Calculated properties

Crystal	Symmetry	System	Functional	V/N [A^3/atom]	expt.
β-FeP₄	C2/c	-	DFT-r2SCAN	14	volume = 14.55 Å³/atom (diffraction)
Zr₂CO	R3m	-	DFT-r2SCAN	13	-
CdGe(As₀.₈₉₆P₀.₁₀₄)₂	I4̄2d	substitutionally disordered alloy	r²SCAN+rVV10	25	-
Cr7(PO4)6	P-1	-	r²SCAN+U	11	-
AgGa₀.₁In₀.₉O₂	R3̄m	substitutionally disordered alloy	DFT-r2SCAN	14	-
ZnSn(Sb₀.₇₅P₀.₂₅)₂	I4̄2d	substitutionally disordered alloy	r²SCAN+rVV10	29	-
Sn₂TeBr₂	R3̄m	-	r²SCAN+rVV10	33	-
GeSSe (Se fraction 0.75)	Pnma	substitutionally disordered alloy	r²SCAN+rVV10	23	-